Crystal; Space group; System; Functional; Remark; Calculated minimum direct band gap [eV]; expt.
SnO; Pmn21; uniaxial strain ε = -2% along [001]; HSE06+D3(BJ); -; 2.636; unstrained SnO (P4/nmm): smallest direct gap 2.27 eV
BaSrZrTiO6; Pmm2; uniaxial strain ε = -2.4% along [001]; vdW-DF-cx; -; 2.329; -
ordered Ge0.75Si0.25O2; C2/m; uniaxial strain ∥ [100]: -2.4%, transverse dimensions constant; GW (G0W0@PBE); -; 4.961; -
YAlO3; R-3c; -; hybrid DFT (HSE06); -; 6.794; -
ordered Ge0.5Si0.5C; P-6m2; uniaxial strain ε = +0.5% along [0001]; HSE06@PBE; -; 2.329; -
3R-MoS2; R3m; -; HSE06@PBE; -; 2.277; -
ordered GeSe0.5Te0.5; Pmn21; under +2.25% shear between [001] and [010]; GW (G0W0@PBEsol); -; 0.870; -
Li2RhGaO4; P-3m1; -; WC; -; 0.546; -
wurtzite ZnTe; -; -; GW (G0W0@PBE); -; 2.081; ZnTe (P63mc): band gap 2.3 eV (nanostructure, micro-photoluminescence of single nanowires at room temperature)
FeSi-type RuSi; -; -; HSE06@PBE; doubtful: the step to a band edge, which was taken from another method's bands, may not hold here; 0.451; band gap 0.26 eV (electrical transport)
ordered WSe1.5S0.5; -; 2D sheet, +1% in-plane biaxial strain; PW91; -; 1.637; -
hexagonal Ge2Sb2Te5; P-3m1; +1% uniaxial strain along [1-100], other dimensions held; PBE0@PBE; -; 1.040; unstrained Ge2Sb2Te5 (hexagonal, P-3m1): optical gap 0.5 eV
pyrochlore Pb2Ta2O7; -; at 3 gigapascals; hybrid DFT (HSE06); -; 2.589; -
InSbSeTe2; -; 2D sheet; WC; -; 0.869; -
W2MoSi6; C222; -; HSEsol; -; 1.028; -
AlBN2; P3m1; -; HSE06@PBE; -; 6.270; -
rutile CoF2; -; -; DFT-PBE; -; 0.634; -
ZnAl2O4 spinel; -; -2.4% (001) biaxial strain; HSE06@PBE; -; 5.876; -
HfGeSi2O8; P3m1; at 1.5 gigapascals; BLYP; -; 4.227; -
Li2N2S3O3; C2; uniaxial strain ∥ [100]: +2%, transverse dimensions constant; r²SCAN0+D4; -; 2.760; -
ordered In1.5Ga0.5O3; R3; -3% (0001) biaxial strain; HSE06@PBE; -; 3.119; -
W2Mo2S7Se; P3m1; -0.5% (0001) biaxial strain; vdW-DF-cx; -; 1.658; -
Y3Si6N11; P4bm; at 4.5 gigapascals; DFT-PBEsol; -; 3.040; -
AlB7P8; P-6m2; -; GFN1-xTB (tight binding); doubtful: the gap is so narrow that the bands may be crossed or inverted; 0.256; -
tetragonal perovskite BaTiO3; -; (100)-plane biaxial strain: +1%, cell clamped out of plane; GW (G0W0@PBE); -; 3.839; unstrained BaTiO3 (tetragonal, P4mm): smallest direct gap 3.05 eV (single crystal, 298 K, from k^2 extrapolation, optical absorption edge)
alpha-Si3N4; -; +3% (0001) biaxial strain; HSE06@PBE; -; 5.506; unstrained Si3N4 (P31c): optical gap 5.6 eV (powder, diffuse reflectance edge)
Sc2InN3; P-3m1; -; hybrid DFT (HSE06); -; 3.349; -
InY2AlN4; P-4m2; +1% uniaxial strain along [100]; DFT (r2SCAN); -; 1.257; -
Mg2Cd2Se3Te; P3m1; (0001)-plane biaxial strain: +3.6%, cell clamped out of plane; PBE0; -; 2.372; -
6H-ZnS; P63mc; -; DFT (LDA); -; 2.176; band gap 3.84 eV (6H)
CaPbF4; R-3m; -2% biaxial strain in the (0001) plane; WC; -; 4.846; -
Cd4Pb2S5Te; P3m1; -; revPBE; -; 1.216; -